compound	space group	case	theory	remark	result	experiment
CrFeB₂	#38	-	DFT-r2SCAN	-	density of states within about 0.2 eV of the Fermi energy 0.356 states/eV per atom; mean Fermi velocity ⟨vF⟩ 3.518 10⁵ m/s; DOS spin polarization near EF -21.85 %; maximum local spin moment 2.047 Bohr magnetons	-
CsNaSe	P4/nmm	-	DFT-r2SCAN	-	theoretical density 3.856 g/cc; mean distance to the closest neighbouring atom 3.207 Å; lattice parameter a 4.989 Å; c 8.128 Å; average nearest-neighbor distance at the 9-coordinate Cs site 3.754 Å	a = 4.99, c = 8.087 Å (diffraction)
CsSrP	#129	-	SCAN	-	cell volume per atom 39 Å³ per atom	-
CsH2I	Pmmn	-	HSE06+D3	-	lowest ω_opt(Γ) (< 0 if imaginary) -172.8 1/cm	-
Pb₃Zn₂Te₅	#12	-	HLE16	-	calculated band-gap energy 0.3 eV	-
SrPdSb	P-6m2	-	rev-vdW-DF2	-	lowest ω_opt(Γ) (< 0 if imaginary) 75.71 1/cm	-
BaZrN₂	#122	-	DFT-HSE06	-	calculated band-gap energy 3.2 eV	BaZrN2 (P4/nmm): band gap 1.97 eV (polycrystal, optical absorption edge)
YLaAl₂Si₂	#164	-	LAK	-	formation energy from the elements -0.6 eV atom⁻¹	-
ScGaAlN3	I4mm	-	PET-OMat-S (machine-learned potential)	-	lowest ω_opt(Γ) (< 0 if imaginary) 101.7 1/cm	-
Li₂SrGeSe₂S₂	#42	-	DFT-r2SCAN	-	hole effective mass mh* harmonically averaged over directions 0.768 m_e	-
W₂NbSb	#131	-	DFT-r2SCAN	-	cell volume per atom 17 Å³ per atom	-
TiCo2Ga	Fm-3m	+1.5% biaxial strain in the (001) plane	DFT (LDA)	-	cell volume per atom 12 Å³ per atom	unstrained TiCo2Ga (Fm-3m): volume 12.50 Å³/atom (diffraction)
AgBSe₂	#9	at 2 GPa	DFT-PBEsol	-	lowest ω_opt(Γ) (< 0 if imaginary) 38.79 1/cm	-
In₂SnS₅	#1	-	v2-sregTM	-	effective mass of electrons 0.31 m_e	-
ScAl5N6	P-4m2	-0.8% biaxial strain in the (110) plane	PET-MAD-S 1.6 (machine-learned potential)	-	strain-induced change in total energy 1.094 meV per atom; mean in-plane stress σ∥ (positive = tensile) -2.084 GPa	-
CaMgAu₂	#123	shear strain of +3.6% between the [100] and [001] directions	DFT-r2SCAN	-	density of states within about 0.2 eV of the Fermi energy 0.377 states/eV per atom; mean Fermi velocity ⟨vF⟩ 8.678 10⁵ m/s; strain-induced change in total energy 2.097 meV per atom; σ_shear 0.964 GPa	-
Nb₂WTaC₄	#8	-	BLYP	-	cell volume per atom 12 Å³ per atom	-
AuCu2In	P4/mmm	-	PET-OMAD-S (machine-learned potential)	-	cell volume per atom 15 Å³ per atom	-
Ba₂ScBiO₆	#225	-	revM06	-	calculated band-gap energy 5.6 eV	-
MnNiPdSe6	P312	-	rVV10	not the ground state	lowest ω_opt(Γ) (< 0 if imaginary) 83.60 1/cm	-
B4 zinc oxide	-	shear strain of +4.5% between the [0001] and [11̄00] directions	DFT-HSE06	-	calculated minimum direct band gap 2.463 eV	unstrained ZnO (P63mc): band gap 3.4 eV
TaAu₅	#12	-	DFT-r2SCAN	-	formation energy from the elements 0.0 eV atom⁻¹	-
HfTiSn₂C₄	#156	(112̄0) in-plane biaxial strain of -3%	mBJ	-	calculated band-gap energy 1.6 eV	-
Zn4Br7Cl	Fmm2	-	rVV10	-	maximum phonon frequency at Γ (simulation cell) 257.3 1/cm; mixing energy relative to ZnCl₂ and ZnBr₂ in the P42/nmc structure 1.804 meV per atom	-
CsScO₂	#194	-	DFT-HSE06	-	calculated minimum direct band gap 4.394 eV; hole effective mass mh* harmonically averaged over directions 1.037 m_e; VRH shear modulus G 53.53 GPa; Young's modulus E in the Hill approximation 136.5 GPa; elastic stiffness c11 223.8 GPa; elastic stiffness c12 71.92 GPa	-
CuAu-ordered copper indium diselenide	-	-	revPBE0	doubtful: it includes the strain energy of another functional's geometry	energy difference ΔE with respect to the I4̄2d phase -1.20 meV per atom	-
CaClI	C2/m	at 1.5 GPa	HSE06+D3	-	calculated band-gap energy 5.2 eV	-
ScC3O6H3	R3m	-	MACE-MPA-0 (machine-learned potential)	-	formation energy from the elements -1.5 eV atom⁻¹	-
PtPd6Ag	Fm-3m	-	r2SCAN+SOC	-	cell volume per atom 15 Å³ per atom	-
gallium niobate (GaNbO₄)	#63	-	DFT-PBEsol	-	B0 88 GPa	-
CaFe₂S₄	#87	-	DFT-r2SCAN	without LO-TO splitting	highest Γ-point phonon frequency 391 1/cm	-
InPt₂Te₃	#164	-	DFT-PBEsol	-	B0 73 GPa	-